DFT results

Calculations on a Ru-for-Fe substitution (site 3 of 3) in rhombohedral Al2Fe3W2 (No. 160) (site fraction 1/12) with r²SCAN+rVV10 yield a substitution energy of -0.43 eV.
Calculations on a Ni-for-Pt substitution (site 2 of 2) in tetragonal Pt3Fe (No. 123) (site fraction 1/24) with HSE06 yield a density of states within about 0.4 eV of the Fermi level of 0.402 states/eV per atom, a spin polarisation near the Fermi level of -5.02 % and a largest spin moment on one atom of 3.925 μB.
With r2SCAN, we obtain for Ti4V2C3N3 (P3m1) a lattice constant a of 2.987 Å and a lattice constant c of 14.62 Å.
With r²SCAN+D4, we obtain for a neutral Cu interstitial in BeZnSe2 (Cm) (32-atom cell) a net spin moment of the cell of 1 μB and a largest spin moment on one atom of 0.141 μB.
Calculations on TbSeO3Cl (Pnma) with PBEsol yield a formation energy of -2.04 eV per atom.
With HSE06, we obtain for S substituting for O in LaAlB2O6 (R-3) (2.38% S) a computed widest gap near the Fermi level of 6.009 eV and a computed gap between filled and empty levels of 6.009 eV.
Calculations on a Mg-for-Al substitution in tetragonal Al2Ru (No. 139) (site fraction 1/18) with SCAN+rVV10 yield a substitution energy of 1.06 eV.
With r2SCAN, we obtain for a tetragonal TiSiC2(100) slab (No. 115) (7.9 Å thick) an electron affinity of 3.76 eV.
With r2SCAN, we obtain for an ilmenite-type zinc metastannate(0001) slab (18.7 Å thick) a computed band gap of 2.39 eV. When bulk ZnSnO3 (R-3) is measured, the optical gap is 3.7 eV (at an unstated temperature, by optical absorption).
Calculations on a Se-for-N substitution (next to 1 C) in rutile-like cobalt dicyanamide (site fraction 1/24) with r²SCAN+rVV10 (remark: doubtful: the cells may be in different spin or electronic states, so their differences needn't come from the stated change) yield a net spin moment of the cell of 7 μB and a largest spin moment on one atom of 2.506 μB.
Calculations on a trigonal AuInSb2(11-20) slab (No. 156) (8.6 Å thick) with r2SCAN yield a density of states within about 0.2 eV of the Fermi level of 0.092 states/eV per atom.
Calculations on Ti2Pd2Sn (R-3m) with r2SCAN yield a lattice constant a of 4.493 Å, a lattice constant c of 14.28 Å, a density of 8.531 g/cm³, a mean distance to the nearest neighbour of 2.727 Å and a shortest distance between two atoms of 2.713 Å.
With MACE-MPA-0 (machine-learned potential), we obtain for a monoclinic ZnBeTe2(010) slab (No. 8) (8.2 Å thick) a surface energy of 0.25 J/m².
Calculations on a Nb-for-Sn substitution in trigonal SnSrTeO6 (No. 149) (site fraction 1/6) with r2SCAN yield a substitution energy of -2.59 eV.
With HSE06, we obtain for a tetragonal GaAuSe2(101) slab (No. 121) (15.4 Å thick) an ionization potential of 6.51 eV.
With optB88-vdW, we obtain for a neutral Se monovacancy (site 2 of 3) in trigonal Zn8S4Se3Te (No. 156) (48-atom cell, chemical potentials of the pure elements) (remark: doubtful: it includes the strain energy of another functional's geometry) a formation energy of 3.25 eV.
With PBEsol, we obtain for the (11-20) surface of TaW2MoP4 (P-6m2) (4.8 Å film) a computed band gap of 0.00 eV.
With TM, we obtain for a Ga-for-Ge substitution (site 1 of 2) in monoclinic TiHfGe2O8 (No. 3) (site fraction 1/8) a computed widest gap near the Fermi level of 2.804 eV and a computed gap between filled and empty levels of 0.000 eV.
With LC-ωPBE, we obtain for monoclinic Zn4STe3 (No. 8) a computed band gap of 5.95 eV.
Calculations on the (100) surface of LaAu2Ag2 (I4/mmm) (6.0 Å film) with r2SCAN yield a surface energy of 1.08 J/m².
Calculations on AgHgSI (Pmma) with sX-LDA yield a computed widest gap near the Fermi level of 2.018 eV and a computed gap between filled and empty levels of 2.018 eV.
Calculations on a Cl-for-O substitution (site 3 of 3) in monoclinic ZrY2O5 (No. 15) (site fraction 1/20) with PBEsol yield a substitution energy of 4.10 eV.
With HSE06, we obtain for As substituting for N (next to 3 In, 2 Sc and 1 Y) in Y2ScInN4 (Pmm2) (1 in 16) (remark: doubtful: it includes the strain energy of another functional's geometry) a substitution energy of 2.44 eV.
With PET-OMAD-S (machine-learned potential), we obtain for hexagonal Ru3Ge (No. 194) a formation energy of 0.08 eV per atom.
With LDA, we obtain for monoclinic AgCoY4 (No. 15) (remark: doubtful: it includes the strain energy of another functional's geometry) a formation energy of -0.20 eV per atom.
Calculations on a (10-10)-oriented slab of EuMg2 (≈11 Å thick, Eu → Y substitution at the outermost Eu sites) with PBEsol yield a net magnetic moment of 1.23 μB per atom.
With BEEF-vdW, we obtain for monoclinic Ge4Si9C (No. 8) a density of states within about 0.4 eV of the Fermi level of 0.055 states/eV per atom.
With HSEsol, we obtain for monoclinic SnInCu3Pd4 (No. 8) a computed band gap of 0.00 eV.
Calculations on a Nb-for-vanadium substitution in monoclinic VP2O7 (No. 4) (site fraction 1/4) with HSE06 (remark: doubtful) yield a computed widest gap near the Fermi level of 1.682 eV.
Calculations on Re substituting for Ga (site 2 of 2) in γ-GaSe (R3m) (25% Re) with LDA yield a computed gap between filled and empty levels of 0.000 eV.
With r2SCAN, we obtain for a wolframite-type scandium tantalate(110) slab (3.7 Å thick) an electron affinity of 3.04 eV.
Calculations on a neutral Sn antisite on the Nb site in hexagonal SnNiNb (No. 194) (36-atom cell, chemical potentials of the pure elements) with r²SCAN+rVV10 yield a formation energy of 0.97 eV.